Simulation summary

Within DFT-r2SCAN, Cu substituting for Hg in MgHgZn2S4 (I-42m) (1 in 4) is found to have a lattice parameter a of 5.488 Å, a unit cell dimension c of 11.30 Å, a mean dopant-site bond length (CN = 4) of 2.321 Å and a relative change in mean atomic volume of -2.317 %.
Within DFT-r2SCAN, In incorporated on the Sn sublattice (InSn) (site 5 of 5) in Sn₅Ge₃Si₄ (Pm, No. 6) (1 out of 10) is found to have a lattice parameter a of 7.379 Å, a cell parameter along the b axis of 4.121 Å, a unit cell dimension c of 10.41 Å, a mean dopant-site bond length (CN = 4) of 2.668 Å and a relative change in mean atomic volume of -0.416 %.
Within DFT-r2SCAN, Ir incorporated on the Co sublattice (IrCo) (6-fold site) in NbCoCu (Amm2, No. 38) (1 out of 12) is found to have a lattice parameter a of 8.015 Å, a cell parameter along the b axis of 4.769 Å, a unit cell dimension c of 8.461 Å, a mean dopant-site bond length (CN = 6) of 2.510 Å and a relative change in mean atomic volume of 0.920 %.
Within DFT-r2SCAN, V₄AlSe₈ (F-43m, No. 216) is found to have a lattice parameter a of 10.20 Å, a mass density of 5.392 g/cc, an average nearest-neighbor distance of 2.414 Å and a minimum nearest-neighbour distance of 2.396 Å.
Within DFT-PBEsol, RuWO₅ (Amm2, No. 38) (ε_biaxial = -0.75%, strain plane (100) in the ordered-cell basis) is found to have a lattice parameter a of 3.737 Å, a cell parameter along the b axis of 3.880 Å and a unit cell dimension c of 12.20 Å.
Fe incorporated on the Si sublattice (FeSi) in tetragonal silicon(IV) sulfide (I-42d, No. 122) (1 out of 8) was studied in DFT-HSE06, where its lattice parameter a equals 5.651 Å, its unit cell dimension c equals 8.578 Å, its mean dopant-site bond length (CN = 4) equals 2.219 Å and its relative change in mean atomic volume equals 1.004 %.
Zn2SiO4 (P-3m1) was studied in DFT-r2SCAN, where its lattice parameter a equals 5.963 Å and its unit cell dimension c equals 4.852 Å.
1T-niobium(IV) sulfide (P-3m1, No. 164) was studied in r²SCAN+D3(BJ), where its lattice parameter a equals 3.372 Å, its unit cell dimension c equals 5.879 Å, its mass density equals 4.504 g/cc, its average nearest-neighbor distance equals 2.473 Å and its mean Nb–neighbor distance (6 nearest neighbors) equals 2.473 Å. Experimentally, NbS2 (P-3m1) has a = 3.42, c = 5.938 Å (film, 293 K, synchrotron powder XRD). Experimentally, NbS2 (phase not stated) has a density of 4.4 g/cm³.
TaNb7N4 (P3m1) was studied in DFT-r2SCAN, where its lattice parameter a equals 3.122 Å and its unit cell dimension c equals 19.40 Å.
Within DFT-r2SCAN, LaPdCuSn₂ (P4/nmm, No. 129) is found to have a lattice parameter a of 4.527 Å, a unit cell dimension c of 10.80 Å, a mass density of 8.192 g/cc, an average nearest-neighbor distance of 2.796 Å and a minimum nearest-neighbour distance of 2.623 Å.
MnAl (Pm-3m) was studied in DFT-PBEsol, where its lattice parameter a equals 2.914 Å. Experiment gives MnAl (Pm-3m) a = 2.98 Å (CsCl type).
Within DFT-r2SCAN, dititanium trioxide (Ti₂O₃) (Immm, No. 71) is found to have a lattice parameter a of 2.961 Å, a cell parameter along the b axis of 3.946 Å and a unit cell dimension c of 8.991 Å.
Within DFT-PBEsol, Fe₃Sn (P6₃/mmc, No. 194) is found to have a lattice parameter a of 5.351 Å and a unit cell dimension c of 4.255 Å. Measurements on Fe3Sn (P63/mmc) find a = 5.46, c = 4.36 Å (D0_19, phase stable 760-900 C).
Within DFT-r2SCAN, Pd incorporated on the Ir sublattice (PdIr) in L12 TiIr₃ (Pm-3m, No. 221) (1 out of 24) is found to have a lattice parameter a of 3.852 Å, a mean dopant-site bond length (CN = 12) of 2.737 Å and a relative change in mean atomic volume of 0.093 %.
MgSc₂Sn₂ (P4/mbm, No. 127) was studied in DFT-r2SCAN, where its lattice parameter a equals 7.445 Å and its unit cell dimension c equals 4.204 Å.
ZrTi₂Se₆ (C2/m, No. 12) was studied in r²SCAN+D3(BJ), where its lattice parameter a equals 16.24 Å, its cell parameter along the b axis equals 3.628 Å, its unit cell dimension c equals 7.572 Å, its mass density equals 5.126 g/cc, its average nearest-neighbor distance equals 2.564 Å and its β (conventional cell) equals 106.3 °.
P substituting for Se (site 1 of 3) in W2SSe3 (Pmm2) (1 in 12) was studied in r²SCAN+D3(BJ), where its lattice parameter a equals 3.269 Å, its cell parameter along the b axis equals 12.76 Å, its unit cell dimension c equals 5.659 Å, its mean dopant-site bond length (CN = 3) equals 2.391 Å and its relative change in mean atomic volume equals -1.114 %.
As incorporated on the Se sublattice (AsSe) in ordered Mg₀.₂₅Cd₀.₇₅Se (P-43m, No. 215) (1 out of 16) was studied in DFT-r2SCAN, where its lattice parameter a equals 6.086 Å, its mean dopant-site bond length (CN = 4) equals 2.587 Å and its relative change in mean atomic volume equals 0.005 %.
A two-dimensional structure of ordered MoS₀.₅Te₁.₅ was studied in DFT-r2SCAN, where its lattice parameter a equals 3.461 Å, its cell parameter along the b axis equals 5.980 Å and its vertical distance between the top and bottom atoms equals 3.727 Å.
Within DFT-r2SCAN, ZrTi2WN2 (Amm2) is found to have a lattice parameter a of 3.090 Å, a cell parameter along the b axis of 6.960 Å, a unit cell dimension c of 7.315 Å, a mass density of 8.419 g/cc, an average nearest-neighbor distance of 2.074 Å and a minimum nearest-neighbour distance of 2.050 Å.
Os substituting for Fe in TiFeO4 (I-4m2) (1 in 5) was studied in DFT-r2SCAN (remark: doubtful), where its lattice parameter a equals 3.781 Å, its unit cell dimension c equals 9.568 Å, its mean dopant-site bond length (CN = 6) equals 1.906 Å and its relative change in mean atomic volume equals 3.598 %.
Y incorporated on the Zr sublattice (YZr) (site 1 of 2) in ordered Hf₀.₅Zr₀.₃₇₅Ti₀.₁₂₅ (Pmn2₁, No. 31) (1 out of 12) was studied in DFT-r2SCAN, where its lattice parameter a equals 10.10 Å, its cell parameter along the b axis equals 6.396 Å, its unit cell dimension c equals 5.543 Å, its mean dopant-site bond length (CN = 12) equals 3.212 Å and its relative change in mean atomic volume equals 0.920 %.
Within DFT-PBEsol, K incorporated on the Ca sublattice (K_Ca) (site 1 of 2) in tricalcium divanadate (Ca₃V₂O₈) (C2/m, No. 12) (16.7% K doping) is found to have a lattice parameter a of 10.09 Å, a cell parameter along the b axis of 5.472 Å, a unit cell dimension c of 6.860 Å, a mean dopant-site bond length (CN = 6) of 2.640 Å and a relative change in mean atomic volume of 3.703 %.
Within DFT-r2SCAN, Ge7Si4C (Cm) is found to have a lattice parameter a of 14.24 Å, a cell parameter along the b axis of 3.813 Å and a unit cell dimension c of 9.135 Å.